DFT results

With DFT-PBEsol, we obtain for Sn4PbSe5 (space group I4/m) a formation energy from the elements of -0.46 eV per atom.
With MACE-MPA-0 (machine-learned potential), we obtain for La3Y3In2GaGe3 (space group C2) a formation energy from the elements of -0.69 eV per atom.
With SevenNet-l3i5 (machine-learned potential), we obtain for HfTi2O6 (space group C2, monoclinic) a formation energy from the elements of -3.15 eV per atom.
Calculations on Sc3Pd2Ga (space group P4/mmm) with DFT (LDA) (remark: doubtful: it includes the strain energy of another functional's geometry) yield a formation energy from the elements of -0.83 eV per atom.
With DFT-PBEsol, we obtain for BaYZn (space group P4/mmm, tetragonal) a formation energy from the elements of -0.06 eV per atom.
Calculations on Cd2Hg2SSeTe2 (space group Cmm2, orthorhombic) with DFT-r2SCAN yield a formation energy from the elements of -0.42 eV per atom.
Calculations on SrMgAg2 (space group R-3m, rhombohedral) with DFT-PBEsol yield a formation energy from the elements of -0.24 eV per atom.
Calculations on AgCuCdSiTe4 (space group I-4) with DFT-PBEsol yield a formation energy from the elements of -0.13 eV per atom.
Calculations on IrRu3 (space group P63/mmc, hexagonal) with DFT-PBEsol yield a formation energy from the elements of -0.06 eV per atom.
With DFT-r2SCAN, we obtain for Sc5GaN6 (space group P2/m, monoclinic) a formation energy from the elements of -1.85 eV per atom.
Calculations on KSbO2 (space group C2/c, monoclinic) with MACE-MPA-0+D3(BJ) (machine-learned potential) (remark: doubtful: it relaxed to a cell whose proportions differ from the given one's by over 8%) yield a formation energy from the elements of -1.75 eV per atom.
With PET-OMat-S (machine-learned potential), we obtain for TiRhIr2Al8 (space group P4/mmm, tetragonal) a formation energy from the elements of -0.49 eV per atom.
With DFT-PBEsol, we obtain for TlPbTeBr (space group R3m, rhombohedral) a formation energy from the elements of -0.59 eV per atom.
Calculations on CB4Cl6O (space group R3m, rhombohedral) with SevenNet-0+D3(BJ) (machine-learned potential) yield a formation energy from the elements of -0.81 eV per atom.
With DFT-PBEsol, we obtain for GeSi2 (space group P3m1, trigonal) a formation energy from the elements of 0.01 eV per atom.
Calculations on A15 V3Sb with DFT-HSE06 yield a formation energy from the elements of -0.37 eV per atom.
With r²SCAN+D3(BJ)-ATM, we obtain for In5B2AsSb6 (space group R3m, rhombohedral) (remark: doubtful: it includes the strain energy of another functional's geometry) a formation energy from the elements of 0.12 eV per atom.
With DFT-r2SCAN, we obtain for CdPb4Te5 (space group I4/mmm, tetragonal) a formation energy from the elements of -0.47 eV per atom.
Calculations on NaAgSe (space group P63/mmc, hexagonal) with DFT-PBEsol yield a formation energy from the elements of -0.56 eV per atom.
With r²SCAN-L, we obtain for MoAg (space group Amm2, orthorhombic) (remark: doubtful: it includes the strain energy of another functional's geometry) a formation energy from the elements of 0.50 eV per atom.
Calculations on MgSn5Te6 (space group C2/m, monoclinic) with PET-OMat-S (machine-learned potential) yield a formation energy from the elements of -0.38 eV per atom.
With DFT-r2SCAN, we obtain for W2Ta2S7Se (space group P3m1, trigonal) (remark: doubtful: it includes the strain energy of another functional's geometry) a formation energy from the elements of -0.98 eV per atom.
Calculations on Ni2CuAl (space group P4/mmm) with DFT-HSE06 yield a formation energy from the elements of -0.39 eV per atom. As measured, Ni2CuAl (alloy, Pm-3m) has a formation enthalpy of -155.6 kJ/mol (high-temperature direct reaction calorimetry).
With DFT-r2SCAN, we obtain for BaRhCoAs2 (space group I-4m2) a formation energy from the elements of -0.75 eV per atom.
Calculations on Ca2MgNP (space group P4/mmm, tetragonal) with optPBE-vdW yield a formation energy from the elements of -1.07 eV per atom.
With PET-MAD-S 1.6 (machine-learned potential), we obtain for InGa2P3 (space group Cmc21) a formation energy from the elements of -0.45 eV per atom.
Calculations on Ga4S4TeSe (space group Imm2, orthorhombic) with MACE-MPA-0+D3(BJ) (machine-learned potential) yield a formation energy from the elements of -0.66 eV per atom.
Calculations on Cd4MgSe5 (space group R-3m, rhombohedral) with optB86b-vdW (remark: doubtful: it includes the strain energy of another functional's geometry) yield a formation energy from the elements of -0.64 eV per atom.
Calculations on Sr2CuAuO4 (space group P4/mmm, tetragonal) with DFT-r2SCAN yield a formation energy from the elements of -1.79 eV per atom.
With DFT-PBEsol, we obtain for Ba2AuP (space group Fm-3m) a formation energy from the elements of -0.87 eV per atom.
With DFT-PBEsol, we obtain for Mg3Hg2Se5 (space group I-4m2, tetragonal) a formation energy from the elements of -0.80 eV per atom.
Calculations on Na3AgBr3I (space group Cm, monoclinic) with DFT-HSE06 yield a formation energy from the elements of -1.35 eV per atom.